Simulation summary

Measurements on unstrained Na3SbS4 (P-421c) find a volume of 23.39 Å³/atom (diffraction).
Q: What does MACE-MPA-0+D3(BJ) (machine-learned potential) give for c-Na₃SbS₄ (-1% uniaxial strain along [111])?
A: The atomic volume is 22.2 Å3/atom.